Calculated properties

When rock-salt silver(I) bromide (space group Fm-3m, cubic) (biaxially strained by +1% in the (111) plane, cell otherwise fixed) is calculated with GFN1-xTB (tight binding), the energy relative to the unstrained cell is 1.745 meV/atom and the mean in-plane stress, positive in tension is 1.095 GPa. We ran PBEsol on intermetallic Na3Hg (space group Fm-3m, cubic) (remark: without LO-TO splitting) and found that its top optical phonon is 144 cm-1. When InGa3Al2N6 (indium gallium aluminum nitride) (space group Cm, monoclinic) is calculated with PET-MAD-S 1.6 (machine-learned potential), the bulk modulus is 187 GPa. We ran HSE06@PBE on Rb3NbTe4 (space group I-42m) and found that its calculated band gap is 2.44 eV. We ran PBE on Ni4AlAs3 (nickel aluminum arsenide) (space group P-6m2, hexagonal) ([0001] axis strained by -1.5%, remaining dimensions unchanged) and found that its density of states within about 0.2 eV of the Fermi level is 0.537 states/eV per atom. We ran rSCAN on a 2D slab of HfSSe (biaxial strain ε_∥ = +1.5%) (remark: doubtful) and found that its ionization energy is 6.30 eV. We ran r²SCAN+rVV10 on ZnIn2S4 (space group P63mc) (-3% uniaxial strain along [1-100]) and found that its volume is 22.5 Å³/atom. Experiment gives unstrained ZnIn2S4 (P63mc) a volume of 22.63 Å³/atom (diffraction). We ran MACE-MPA-0 (machine-learned potential) on YTaCu2Si4 (yttrium tantalum copper silicide) (space group P4mm, tetragonal) (+2.4% (110) biaxial strain) and found that its volume is 16.4 Å³/atom. When Pb2BiTaO6 (space group P4/mmm) is calculated with PET-OMat-S (machine-learned potential), the volume is 15.7 Å³/atom. We ran PBE+D3(BJ) on Al2Se2ClBr (space group Pmm2) (-2.4% biaxial strain in the (001) plane) and found that its lowest optical phonon at the zone centre (negative if imaginary) is 53.31 cm⁻¹, its mean electronic relative permittivity is 5.600 and its long-wavelength refractive index (mean over directions) is 2.366. We ran SevenNet-l3i5 (machine-learned potential) on MnFeTi2O6 (manganese iron titanium oxide) (space group R3, rhombohedral) (pressurized to 3 GPa) and found that its volume is 10.8 Å³/atom. When GeTiSe4 (space group Cmmm, orthorhombic) is calculated with PBE, the density is 5.091 g/cm³, the mean distance to the nearest neighbour is 2.541 Å, the lattice constant a is 8.543 Å, the lattice constant b is 8.771 Å, the lattice constant c is 3.799 Å and the mean distance from the Se site to its 3 nearest neighbours is 2.574 Å.